DFT results

| Compound | Symmetry | Case | observed | Method | E_vac − E_CBM [eV] |
|---|---|---|---|---|---|
| Ga2BAsSb2(100) surface | Imm2 | 4.0 Å film | - | GGA-PBEsol | 4.0 |
| Na2LiN3O6 | Imm2 | (010) surface, 10.3 Å film | - | GGA-PBEsol | 2.8 |
| orthorhombic GeS | Pnma | sheet, 2 layers | GeS (Pnma): electron affinity 4.11 eV (photoemission ionisation energy minus band gap) | DFT-LDA | 3.8 |
| 1T-SnSe2 | P-3m1 | ultrathin sheet, 4 layers | SnSe2 (P-3m1): electron affinity 5.18 eV (n-type) | HSEsol | 5.3 |